Computed values

compound & space group & system & method & remark & result & experiment \\
\hline
GaP & #166 & substitutional Ge impurity at the P site, (0001)-oriented, in-plane biaxial strain of +0.75%, 1 of 14 sites doped & PBE+D3 & doubtful: it includes the strain energy of another functional's geometry & substitution energy 1.23 eV & - \\
ordered HfSe$_{0.75}$Te$_{1.25}$ & #156 & substitutional P impurity at the Se site (site 3 of 3), doped with 16.7% phosphorus & SCAN & - & electronic density of states near the Fermi level (within about 0.4 eV) 0.254 states/eV per atom & - \\
Mg3CdHg2Zn2Te8 & C2 & - & PBEsol+D3(BJ) & - & heat of formation -0.34 eV atom⁻¹ & - \\
Al$_{6}$C$_{3}$SeS$_{2}$ & - & (10$\bar{1}$0)-oriented slab, film thickness ca. 10 Å, Miller–Bravais indices {11-20} in the underlying hexagonal lattice & SCAN & - & E$_{vac}$ − E$_{CBM}$ 3.07 eV & - \\
ordered Ta$_{0.6}$Nb$_{0.4}$N & #38 & substitutional S impurity at the N site (site 2 of 5), doped with 10% sulfur & LDA & - & electronic density of states near the Fermi level (within about 0.4 eV) 0.144 states/eV per atom & - \\
NbP & #109 & - & PET-OMAD-S+D3(BJ) (machine-learned potential) & - & V/N 15.0 Å^3/atom & - \\
MnTe & - & (110)-oriented slab, ca. 10 Å thick, outermost manganese exchanged for tin & PBEsol & - & electronic density of states near the Fermi level (within about 0.2 eV) 0.597 states/eV per atom; spin polarization around the Fermi energy -13.18 %; largest single-site spin moment (m$_{max}$) 3.652 Bohr magnetons & - \\
Ba$_{2}$HfZrO$_{6}$ & #123 & substitutional Sc impurity at the Hf site, 1 in every 4 substituted & r2SCAN & doubtful: the moment doesn't fit the electron count, so bands are partly filled on this k-mesh & total spin moment per cell 0.747 Bohr magnetons; largest single-site spin moment (m$_{max}$) 0.069 Bohr magnetons & - \\
orthorhombic W$_{2}$C & - & (001) facet, 10.4 Å thick film & SevenNet-0 (machine-learned potential) & - & surface energy γ 3.93 J/m2 & - \\
ordered Na$_{1.25}$Li$_{0.75}$O & #215 & - & PBEsol+D3(BJ) & - & V/N 11.6 Å^3/atom & - \\
AgCuS & #63 & substitutional Ni impurity at the Cu site, 1 in every 8 substituted & LAK & - & computed energy gap between occupied and unoccupied states 0.098 eV & - \\
Mg$_{2}$HfSiAs$_{4}$ & #82 & - & PBEsol & - & polycrystalline P-wave velocity 4.176 km/s; shear sound speed (polycrystalline) 1.790 km/s; Θ$_{D}$ (elastic) 205.0 K & - \\
PtPdZn2 & Cmcm & (001) surface, 4.0 Å film & PBEsol & doubtful & electronic density of states near the Fermi level (within about 0.2 eV) 0.343 states/eV per atom & - \\
MoWCr2Si8 & P-1 & - & PBEsol & - & mean nearest-neighbour (NN) distance of molybdenum for a coordination number of 10 2.576 Å & - \\
LiAg2 & P2/m & (001) surface, 20.7 Å film & PBE+D3 & doubtful: it includes the strain energy of another functional's geometry & surface energy γ 1.27 J/m2 & - \\
AlGa3N2P2 & Pm & - & MACE-MPA-0 (machine-learned potential) & - & heat of formation -0.41 eV atom⁻¹ & - \\
HfSnSe$_{4}$ & #164 & substitutional Cl impurity at the Se site (next to 3 Hf), 1 in every 16 substituted & HSE06 & doubtful & total spin moment per cell 0.500 Bohr magnetons; largest single-site spin moment (m$_{max}$) 0.064 Bohr magnetons & - \\
Mo$_{4}$S$_{4}$SeTe$_{3}$ & #156 & substitutional Br impurity at the Te site (site 3 of 3), 1 in every 9 substituted & rev-vdW-DF2 & - & substitution energy 0.22 eV & - \\
Co$_{2}$Sb & #129 & - & PBEsol & - & unit-cell edge length a 3.715 Å; unit-cell edge length c 6.004 Å & - \\
LiPd$_{2}$Sb & #225 & neutral Li vacancy, supercell size: 32 atoms & r2SCAN & - & electronic density of states near the Fermi level (within about 0.4 eV) 0.425 states/eV per atom & - \\
rutile-type SiO$_{2}$ & - & - & PBEsol0 & - & computed largest energy gap near the Fermi level 7.622 eV; computed energy gap between occupied and unoccupied states 7.622 eV & optical gap 8.75 eV (single crystal, 290 K, optical absorption threshold) \\
zinc-blende BN & - & - & r2SCAN & - & V/N 5.9 Å^3/atom & volume 5.91 Å³/atom (diffraction) \\
FeCoB$_{2}$ & #38 & - & r2SCAN & - & electronic density of states near the Fermi level (within about 0.2 eV) 0.547 states/eV per atom; mean Fermi velocity ⟨v$_{F}$⟩ 2.229 10⁵ m/s; spin polarization around the Fermi energy -31.27 %; largest single-site spin moment (m$_{max}$) 1.555 Bohr magnetons & - \\
NiPt & #166 & (10$\bar{1}$0) facet, 6.2 Å thick film & EAM (force field) & - & surface energy γ 2.54 J/m2 & - \\